Within HSEsol, ScTiPd6 (space group P4/mmm) (+2% biaxial strain in the (001) plane) is found to have a calculated band gap E_g of 0.00 eV.

Experimentally, P (yellow, I-43m) at ambient pressure has a density of 1.83 g/cm³ (288 to 293 K). P (space group R3̄m, #166) (pressurized to 4 GPa) was studied in HSE06+D3, where its lattice parameter a equals 7.458 Å, its unit-cell parameter c equals 10.08 Å, its crystallographic density D_x equals 2.543 g/cm³, its mean nearest-neighbour (NN) spacing equals 2.174 Å, its distance from phosphorus to the closest atom in its first coordination shell equals 2.174 Å and its longest P bond length in the first coordination shell equals 2.176 Å.

Within rMS-RPBEl, Ni2 Pd1 (space group P3̄m1, #164) (+0.75% equibiaxial strain in (0001)) is found to have a near-Fermi-level density of states (DOS, window half-width ≈ 0.2 eV) of 1.196 states/eV per atom, a mean Fermi velocity ⟨v_F⟩ of 3.097 10⁵ m/s, a DOS spin polarization near E_F of -71.54 % and a largest atomic spin magnetic moment of 0.833 Bohr magnetons.

Si1 Zr3 (space group Pm3̄m, #221) was studied in DFT (PBEsol), where its near-Fermi-level density of states (DOS, window half-width ≈ 0.4 eV) equals 1.107 states/eV per atom.

Within HSE06 hybrid DFT, Co2 Ir1 Rh1 Ta4 (space group Amm2, #38) is found to have a calculated band gap E_g of 0.00 eV.

Ni3In (space group Pm-3m) (spins ferromagnetic) was studied in DFT-LDA, where its magnetic moment equals 0.16 Bohr magnetons per atom.

Within r2SCAN meta-GGA, Na2CdSiSe4 (space group I-42m) is found to have a strong-absorption onset (α = 10 μm⁻¹) of 3.116 eV, a power reflection coefficient at 589 nm of 17.94 %, an index of refraction n for 589 nm light of 2.469, an Im(ñ) at 589 nm of 0.021, an index of refraction n for 193 nm light of 2.334 and an Im(ñ) at 193 nm of 1.266.

Cd4 Mn1 Pd5 (space group P4/mmm, #123) (without spin polarization) was studied in DFT (PBEsol), where its near-Fermi-level density of states (DOS, window half-width ≈ 0.4 eV) equals 0.715 states/eV per atom and its E − E_FM (FM-initialized reference) equals 1278 meV per Mn atom.

Cu1 Ge1 Pd2 (space group Pmmn, #59) was studied in DFT (PBEsol), where its near-Fermi-level density of states (DOS, window half-width ≈ 0.4 eV) equals 0.420 states/eV per atom.

Within HSE06 hybrid DFT, Mg2 N1 Y6 (space group Fm3̄m, #225) is found to have a near-Fermi-level density of states (DOS, window half-width ≈ 0.2 eV) of 0.542 states/eV per atom.

Within HSE06 hybrid DFT, Br1 Li6 O5 P1 (space group F4̄3m, #216) ((001) plane strained biaxially by +1.5%, remaining dimensions unchanged) is found to have a calculated smallest direct gap of 6.909 eV, an energy difference ΔE with respect to the unstrained lattice of 1.811 meV atom⁻¹ and an average in-plane stress (tensile positive) of 2.139 GPa.

Ba1 Fe1 Ge1 O6 (space group P312, #149) was studied in SevenNet-l3i5 (machine-learned potential), where its Hill shear modulus equals 28.25 GPa, its VRH Young's modulus equals 76.19 GPa, its C11 equals 143.0 GPa, its C12 equals 80.75 GPa, its C13 equals 59.00 GPa and its C33 equals 96.92 GPa.

Within MACE-MPA-0 (machine-learned potential), Ag4 Se5 Te1 (space group I4/m, #87) is found to have a C44 of 13.11 GPa, a ν (Hill average) of 0.342, a v_L (polycrystal) of 3.201 km s⁻¹, a transverse acoustic velocity v_T in polycrystalline form of 1.569 km s⁻¹ and a Debye temperature from elastic constants of 186.0 K.

S7 Te1 V2 W2 (space group P3m1, #156) was studied in r2SCAN+D3(BJ), where its average volume per atom equals 18.5 Å^3/atom.

Co12 Mo2 Ta1 W1 (space group P6̄m2, #187) was studied in r2SCAN meta-GGA, where its lattice parameter a equals 5.075 Å, its unit-cell parameter c equals 8.187 Å, its crystallographic density D_x equals 11.49 g/cm³, its mean nearest-neighbour (NN) spacing equals 2.474 Å, its distance from tungsten to the closest atom in its first coordination shell equals 2.528 Å and its longest W bond length in the first coordination shell equals 2.538 Å.

Within r2SCAN meta-GGA, Al4W5 (space group I4/mmm) is found to have an average volume per atom of 15.5 Å^3/atom.

Within PET-OMat-S (machine-learned potential), Mn3Au5 (space group P4/mmm) is found to have an E_form of -0.12 eV atom⁻¹.

MnPt2Se6 (space group C2/m) (spins alternating (010) planes) was studied in r2SCAN+rVV10, where its average volume per atom equals 22.4 Å^3/atom.

Au3 Gd1 Li2 (space group P4/mmm, #123) was studied in DFT (PBEsol), where its E_form equals -0.60 eV atom⁻¹.

Ba2SrY3Ag3Sn3 (space group Imm2) (+1% biaxial strain in the (100) plane) was studied in r2SCAN meta-GGA, where its average volume per atom equals 29.8 Å^3/atom.

Experimentally, C10H4N4S4 (P21/c) at ambient pressure has an optical gap of 2.61 eV (powder, diffuse reflectance). C₁₀H₄N₄S₄ (space group P2₁/c, #14) (pressurized to 6 GPa) was studied in DD-RSH-CAM, where its calculated band gap E_g equals 2.59 eV.

C₁₁H₂₄Cl₆In₂Te₂ (space group P1̄, #2) was studied in rVV10, where its calculated smallest direct gap equals 3.094 eV.

Ag1 Hf2 N3 (space group P3̄m1, #164) was studied in HSE06 hybrid DFT, where its calculated smallest direct gap equals 3.164 eV.

As measured, Sr (fcc, Fm-3m) has a Poisson's ratio of 0.28 (polycrystal, derived from measured elastic moduli). Sr (space group Im3̄m, #229) was studied in PBEsol+D3(BJ), where its C44 equals 17.26 GPa and its ν (Hill average) equals 0.250.